{"compound": "Cu", "method": "LDA", "remark": "doubtful", "GH [GPa]": 65.37, "aggregate Young's modulus Y (VRH) [GPa]": 176.7, "C11 [GPa]": 243.5, "C12 [GPa]": 176.2, "C44 [GPa]": 101.8, "Poisson's ratio νH in the Hill approximation": 0.352, "experiment": "shear modulus = 48 GPa (polycrystal, 293 K), Young's modulus = 125 GPa (annealed), C11 = 168.4 GPa (fcc), C12 = 121.4 GPa (single crystal, 300 K), C44 = 75 GPa (from elastic measurements), Poisson's ratio = 0.35 (fcc, 293 K)"}